DFT results

We ran DD-RSH-CAM+SOC on BiScSeTe2 (R-3m) and found that its computed band gap is 0.15 eV.

When TlCdFCl2 (P21/m) is calculated with HISS, the computed smallest direct gap is 5.236 eV.

We ran r2SCAN+SOC on L12 Pt3Pd and found that its density of states within about 0.2 eV of the Fermi level is 1.499 states/eV per atom.

When trigonal SnTiS2Se2 (No. 156) (under an applied pressure of 2 GPa) is calculated with r2SCAN+rVV10, the volume is 21.7 Å³/atom.

We ran DFT-r2SCAN on ZrW2Mo5 (I4/mmm) and found that its density of states within about 0.2 eV of the Fermi level is 0.507 states/eV per atom.

Measurements on ScP (Fm-3m) find a volume of 18.74 Å³/atom (diffraction). We ran TM on NaCl-type scandium phosphide and found that its volume is 18.5 Å³/atom.

When tetragonal LaYNb2O8 (No. 82) is calculated with DFT-r2SCAN (remark: doubtful), the hole mass (harmonic mean over directions) is 1.957 m_e.

We ran SevenNet-0 (machine-learned potential) on CaCdNH (P63mc) and found that its shear modulus (Hill average) is 23.03 GPa, its Young's modulus (Hill average) is 60.27 GPa, its elastic constant C11 is 119.7 GPa, its elastic constant C12 is 38.34 GPa, its elastic constant C13 is 31.84 GPa and its elastic constant C33 is 59.17 GPa.

We ran DFT-PBEsol on Zr3Ru2NbN6 (P3m1) and found that its energy of formation is -1.06 eV/atom.

When cubic Ca2AuAg (No. 225) is calculated with LDA+SOC, the density of states within about 0.2 eV of the Fermi level is 0.624 states/eV per atom and the mean Fermi velocity is 6.005 10⁵ m/s.

When trigonal WRu3N4 (No. 156) is calculated with optB88-vdW, the density of states within about 0.2 eV of the Fermi level is 0.580 states/eV per atom.

We ran DFT-PBEsol on triclinic Ba2YLuO5 (No. 1) (remark: doubtful) and found that its hole mass (harmonic mean over directions) is 0.907 m_e.

We ran DFT (LDA) on hexagonal CaPdO3 (No. 186) (remark: doubtful: it includes the strain energy of another functional's geometry) and found that its energy of formation is -1.64 eV/atom.

We ran PET-MAD-S 1.6 (machine-learned potential) on AgGa3As2Te2 (P-4m2) and found that its lowest optical phonon at the zone centre (negative if imaginary) is 32.88 cm⁻¹.

We ran DFT (LDA) on Ta3TiC2 (Pm) and found that its density of states within about 0.2 eV of the Fermi level is 0.685 states/eV per atom.

We ran MS2 on Ba4SnP (P4/mmm) and found that its energy of formation is -0.76 eV/atom.

When L10 MnPd (+1% biaxial strain parallel to (001), zero out-of-plane strain) is calculated with PET-OMat-S (machine-learned potential) (remark: doubtful: it relaxed to a cell whose proportions differ from the given one's by over 8%), the highest zone-centre vibration of the computed cell is 200.1 cm⁻¹, the energy relative to the unstrained cell is 2.185 meV/atom and the mean in-plane stress, positive in tension is 2.271 GPa.

We ran CHGNet 0.3.0 (machine-learned potential) on NbW (Cmmm) and found that its volume is 17.1 Å³/atom.

When tetragonal Be2SnGeAs4 (No. 82) (biaxially strained by -1% in the (001) plane) is calculated with DFT-r2SCAN (remark: without LO-TO splitting), the top optical phonon is 550 cm-1.

When tetragonal SrCoZn6 (No. 123) is calculated with vdW-DF2, the density of states within about 0.2 eV of the Fermi level is 0.793 states/eV per atom, the spin polarisation near the Fermi level is -24.30 % and the largest spin moment on one atom is 0.758 μB.

We ran PBEsol0 on MgCd4ZnO6 (Pm) and found that its volume is 17.5 Å³/atom.

We ran DFT-PBEsol on tetragonal CdZn3Te4 (No. 115) (biaxially strained by -0.8% in the (001) plane) (remark: doubtful) and found that its static permittivity is 11.6.

When triclinic SiGeN2O (No. 1) (biaxially strained by -0.75% in the (001) plane) is calculated with DFT-r2SCAN, the energy relative to the unstrained cell is 1.021 meV/atom and the mean in-plane stress, positive in tension is -1.789 GPa.

We ran AM05 on rhombohedral CdLu2SiO6 (No. 148) and found that its computed band gap is 3.11 eV.

When MgSr2Sb2 (P-3m1) is calculated with DFT (LDA), the energy of formation is -0.73 eV/atom.

We ran TASK on rhombohedral SnSb2Te4 (No. 166) and found that its computed band gap is 0.60 eV.

When CsRbTlInO4 (P2/m) is calculated with DFT-PBEsol, the transverse speed of sound in a polycrystal is 2.228 km/s and the elastic Debye temperature is 290.6 K.

When YScAlN3 (P3m1) (-1.6% uniaxial strain along [1-100]) is calculated with AM05, the computed smallest direct gap is 1.369 eV.

We ran DFT-r2SCAN on Pt7Ni (Fm-3m) (+2% biaxial strain in the (001) plane, other dimensions held) and found that its mean distance to the nearest neighbour is 2.787 Å, its shortest distance from Ni to its first shell of neighbours is 2.787 Å and its longest distance from Ni to its first shell of neighbours is 2.814 Å.

When orthorhombic Ta2ZnAl (No. 38) (biaxially strained by +2% in the (001) plane) is calculated with HSEsol, the density of states within about 0.2 eV of the Fermi level is 0.335 states/eV per atom, the mean Fermi velocity is 4.878 10⁵ m/s, the energy relative to the unstrained cell is 13.60 meV/atom and the mean in-plane stress, positive in tension is 6.729 GPa.

We ran PET-OMat-S (machine-learned potential) on cubic HfZrMn4 (No. 216) (+0.5% uniaxial deformation along [110]) and found that its volume is 14.3 Å³/atom.

We ran DFT-PBEsol on cubic Ru4HfSi3 (No. 229) and found that its energy of formation is -0.71 eV/atom.